Simulation summary

compound & space group & case & theory & C13 [GPa] & C33 [GPa] & C44 [GPa] & strain energy [meV atom⁻¹] & mean biaxial stress (tension positive) [GPa] & isotropic Poisson ratio (VRH) & experimental value \\
\hline
wurtzite ZnO & P63mc & +3.6% biaxial strain in the (0001) plane & PBEsol & 95.39 & 145.1 & 41.89 & 17.90 & 7.042 & 0.352 & unstrained ZnO (P63mc): C13 105.1 GPa (single crystal), C33 210.9 GPa (single crystal, 300 K); unstrained ZnO (hexagonal (6mm), P63mc): C44 42.5 GPa (single crystal); unstrained ZnO (wurtzite, P63mc): Poisson's ratio 0.357 (single crystal, 293 K, Hill average from single-crystal constants, ultrasonic pulse) \\